| crystal | space group | case | theory | remark | result | expt. |
|---|---|---|---|---|---|---|
| PtHfS2Se2 | C2/m | - | LDA | - | cell volume per atom 20.8 Å^3/atom | - |
| Mg5GaSn | P4/mmm | - | HSE06 | - | N(E) within ~0.2 eV of E_F 0.241 states/eV per atom | - |
| scandium aluminum tantalum oxide ScAlTa2O8 | Imm2 | - | HSE12 | - | calculated band gap 4.89 eV | - |
| ordered In0.25Al0.75Bi | P3m1 | - | PBEsol | - | G_H 19.23 GPa; E_VRH 49.92 GPa; single-crystal elastic constant C11 68.54 GPa; single-crystal elastic constant C12 30.73 GPa; single-crystal elastic constant C13 22.58 GPa; single-crystal elastic constant C33 82.39 GPa | - |
| B11 AuTi | - | - | HSE06 | - | cell volume per atom 16.7 Å^3/atom | AuTi (Pm-3m): volume 17.23 Å³/atom (diffraction) |
| ZnAlPSe | R3m | - | AFQMC | - | atomisation energy per atom 3.577 eV atom⁻¹ | - |
| MgSc2CSn | P4/mmm | - | SevenNet-0 (machine-learned potential) | - | formation enthalpy -0.65 eV atom⁻¹ | - |
| pyrite-type OsSe2 | - | - | r2SCAN | - | formation enthalpy -0.28 eV atom⁻¹ | formation enthalpy -136 kJ/mol (powder, 298 K, torsion effusion decomposition pressures) |
| LaGa6Pd intermetallic | P4/mmm | - | PET-MAD-S 1.6 (machine-learned potential) | - | cell volume per atom 18.9 Å^3/atom | - |
| Sc2LaF3At6 | Cm | - | HSE06+D3(BJ) | - | formation enthalpy -2.35 eV atom⁻¹ | - |
| Li3Sb | Fm-3m | +3% biaxial strain in the (001) plane | PBEsol on HSE06 bands with spin–orbit coupling | - | mean mobility of electrons over crystal directions at room temperature 125.4 cm2/V·s; 300 K electron mobility averaged within the strain plane 143.0 cm2/V·s; mobility of electrons along the normal to the strained plane at room temperature 90.11 cm2/V·s | - |
| NbWS2Se2 | P-6m2 | - | r2SCAN+D3(BJ) | without LO-TO splitting | highest Γ-point phonon frequency 418 cm⁻¹ | - |